Computed values

hafnium niobium carbide (HfNbC₂) in R-3m, No. 166 was studied in LAK, where its N(E) within ~0.2 eV of EF equals 0.301 states/eV per atom and its average electron speed at the Fermi level equals 6.819 10⁵ m/s. Experimentally, unstrained BP (F-43m) has a volume of 11.77 Å³/atom (diffraction). Within PET-OMat-S (machine-learned potential), zinc-blende BP (uniaxial [111] strain of -1%) is found to have an atomic volume of 12 Å³ per atom. Si₂CGe in R3m, No. 160 was studied in PET-MAD-S 1.6 (machine-learned potential), where its formation energy equals 0.3 eV atom⁻¹. CaCo2O4 in Fd-3m was studied in DFT-PBE (remark: doubtful: it includes the strain energy of another functional's geometry), where its ΔE relative to Pnma equals 43.89 meV per atom.